Q: What does DFT (PBE) give for Ti2CoCu in P4/mmm ((100)-plane biaxial strain: -1%)?
A: The lattice constant c is 6.227 Å, the density is 6.560 g/cm³, the mean distance to the nearest neighbour is 2.600 Å, the shortest distance from Ti to its first shell of neighbours is 2.581 Å, the longest distance from Ti to its first shell of neighbours is 3.245 Å and the strain normal to the (100) plane is 1.376 %.

Task: estimate the DFT (PBE) result for Zn2TiGeO6 in R3 (on the lattice of Zn2SnGeO6) (remark: doubtful).
Answer: hole mass (harmonic mean over directions) 2.107 m_e

Q: What does rSCAN give for PbRuO3 in Pm-3m?
A: The net moment is 0.43 μB per atom.

Task: estimate the DFT (PBEsol) result for C15 ZrCo2 in Fd-3m.
Answer: density of states within about 0.2 eV of the Fermi level 1.314 states/eV per atom and largest spin moment on one atom 0.001 μB

Task: estimate the DFT (PBE) result for Sr2ZrRuO6 in I4/m (ε_[001] = +1.6%, uniaxial).
Answer: density of states within about 0.2 eV of the Fermi level 0.261 states/eV per atom, spin polarisation near the Fermi level -97.70 % and largest spin moment on one atom 1.335 μB

Task: estimate the DFT (PBE) result for InBAl2N4 in P3m1.
Answer: density 4.539 g/cm³, mean distance to the nearest neighbour 1.808 Å, lattice constant a 3.121 Å, lattice constant c 10.22 Å and mean distance from the B site to its 4 nearest neighbours 1.784 Å

Q: What does r2SCAN+rVV10 give for PtNiSn2 in P-3m1?
A: The density of states within about 0.2 eV of the Fermi level is 0.427 states/eV per atom and the mean Fermi velocity is 8.493 10⁵ m/s.

Q: What does DFT (PBE) give for Ni2TeSe in P-6m2 (at the lattice parameters of Cu2TeSe)?
A: The mean distance to the nearest neighbour is 2.668 Å and the mean distance from the Ni site to its 8 nearest neighbours is 2.694 Å.

Task: estimate the vdW-DF-C09 result for nickel dibromide (NiBr2) in R-3m ((0001)-plane biaxial strain: +1.6%).
Answer: net moment 0.67 μB per atom

Task: estimate the DFT (PBEsol) result for Ge2ZrSnO6 in R3m.
Answer: energy of formation -1.97 eV per atom

Task: estimate the r2SCAN meta-GGA result for dipotassium telluride (K2Te) in Fm-3m (at a pressure of 1 GPa).
Answer: volume 43.0 Å³ per atom
In experiments on K2Te (Fm-3m) at ambient pressure, the volume is 45.15 Å³/atom (diffraction).

Q: What does PET-OMAD-S (machine-learned potential) give for Ge3S2Se in P-3m1 (remark: without LO-TO splitting)?
A: The top optical phonon is 240 cm⁻¹.